Simulation summary

orthorhombic Ru3Ir2PdNi6 (No. 25), fixed Fe3Ir2PdNi6 cell | GAM | DOS within ~0.4 eV of E_F 1.569 states/eV per atom
rhombohedral Hg3Zn4Te7 (No. 160), 29% unlike-species pairs, R3m ordering | r2SCAN | relative energy vs. the R3m ordering with 43% heteroatomic pairs 0.205 meV atom⁻¹
Au7Cu2 (P-31m) | SevenNet-l3i5 (machine-learned potential) | incompressibility 132 GPa
monoclinic Al2IBr (No. 12), fixed Ga2IBr cell | rev-vdW-DF2 (remark: doubtful: the gap is so narrow that the bands may be inverted) | effective mass of electrons 0.52 m0
monoclinic AsFCl2 (No. 8) | r2SCAN+D3(BJ) (remark: doubtful: it relaxed to a cell whose proportions differ from the given one's by over 8%) | effective mass of electrons 1.11 m0
triclinic C13H12Cl2N2OZn (No. 2) | PBEsol+D3(BJ) | theoretical smallest valence-to-conduction band gap at the same k-point 2.223 eV
tetragonal LaScAl2O6 (No. 123), shear strain of +1.5% between the [100] and [001] directions | r2SCAN | harmonic average of the effective mass of holes over crystal directions 0.789 m0 | E(ε) − E(0) 1.024 meV atom⁻¹ | shear stress σ_s 2.164 GPa
cubic AgTi7 (No. 225) | EAM (force field) | mean atomic volume 18.0 Å³/atom
tetragonal Mo3Re5 (No. 123) | r2SCAN | DOS within ~0.2 eV of E_F 0.825 states/eV per atom
trigonal Co2NiAl3 (No. 156) | SevenNet-0 (machine-learned potential) | wavenumber of the lowest-lying optical phonon at the Brillouin zone centre (negative if imaginary) 71.08 cm^-1
tetragonal Rb2SBr4 (No. 139), shear strain of +4.5% between the [100] and [001] directions | PBEsol0 | theoretical energy gap 3.80 eV
monoclinic Ba2Sr2SiGeS8 (No. 6) | MS1 (remark: doubtful: it includes the strain energy of another functional's geometry) | enthalpy of formation -1.67 eV per atom
RuRh2In3 (P4/mmm) | MACE-MPA-0 (machine-learned potential) | isotropic shear modulus μ (Hill approximation) 60.91 GPa | modulus of elasticity (Hill average) 160.3 GPa | C11 200.0 GPa | C12 116.7 GPa | C13 118.9 GPa | C33 196.7 GPa
C28H16N2 (C2/c) | HSE06+D3 | mean atomic volume 10.4 Å³/atom [measured: volume 10.38 Å³/atom (190 K, diffraction)]
monoclinic Cd4SSeTe2 (No. 12) | r2SCAN | enthalpy of formation -0.50 eV per atom
PtSe2 (R-3m) | vdW-DF2 | theoretical energy gap 0.27 eV [measured: PtSe2 (1T, P-3m1): band gap 0.62 eV (film, bilayer, scanning tunneling spectroscopy)]
monoclinic BaVI4 (No. 10) | vdW-DF-cx | enthalpy of formation -1.61 eV per atom
hexagonal Na2Ag2GeSn (No. 187) | SevenNet-l3i5 (machine-learned potential) | C44 10.62 GPa | polycrystalline Poisson's ratio ν (Hill average) 0.351 | longitudinal sound velocity v_l (polycrystalline) 3.284 km s⁻¹ | polycrystalline shear wave velocity 1.572 km s⁻¹ | elastic Debye temperature θ_D 188.7 K
triclinic Al2SbAsS6Se2 (No. 1) | r2SCAN+D3(BJ) | theoretical energy gap 1.94 eV
Pb6SSeTe4 (Cm), -1% biaxial strain in the (100) plane | HSE06 | mean atomic volume 32.0 Å³/atom
B7N3Sb2As2 (P1) | PBEsol | energy at which optical absorption first reaches 10 per micrometre 2.422 eV | reflectivity at 589 nm 35.49 % | 589 nm refractive index 3.938 | 589 nm extinction coefficient 0.178 | 193 nm refractive index 2.556 | 193 nm extinction coefficient 2.753
LaCuP (P63/mmc) | PBEsol | wavenumber of the lowest-lying optical phonon at the Brillouin zone centre (negative if imaginary) 107.6 cm^-1
monoclinic CdAl4As2P2S (No. 6), under biaxial strain of -1.5% in the (001) plane | HSE06 | largest As–ligand distance in the first coordination shell 2.566 Å | strain along the (001) plane normal 0.843 %
tetragonal NiCuZn2Se4 (No. 121) | r2SCAN | mean atomic volume 21.0 Å³/atom
tetragonal Rb2TiWN4 (No. 82), under biaxial strain of +2% in the (001) plane | r2SCAN | mean atomic volume 19.0 Å³/atom
trigonal ScGe2BiTe5 (No. 156) | GW (G₀W₀@HSE06) | theoretical smallest valence-to-conduction band gap at the same k-point 1.000 eV
triclinic C14H12Ag2F6N4O4 (No. 2) | r2SCAN+rVV10 | harmonic average of the effective mass of holes over crystal directions 2.833 m0
rhombohedral TiSnTaS6 (No. 146), (0001) biaxial strain, ε_∥ = +1.6%, ε_⊥ = 0 | optB88-vdW | DOS within ~0.2 eV of E_F 0.212 states/eV per atom
monoclinic Cs2NiRhS4 (No. 13), uniaxial [010] strain of -3% | HSE12 | total magnetic moment per atom 0.12 μB/atom
cubic Co2Sn3Pb (No. 224) | r2SCAN (remark: doubtful) | DOS within ~0.4 eV of E_F 0.680 states/eV per atom
NbWMn4 (P-3m1) | MACE-MPA-0 (machine-learned potential) | incompressibility 210 GPa
trigonal BaPb2Te3 (No. 164) | SCAN+rVV10 | effective mass of electrons 0.19 m0